InGaS$_{3}$ [Cm, monoclinic], cell parameters taken from InGaSe$_{3}$ | HSE06@PBE | theoretical min. direct gap 0.969 eV; vs observed: unstrained InGaS3 (P61): band gap 2.73 eV (imaging spectroscopic ellipsometry)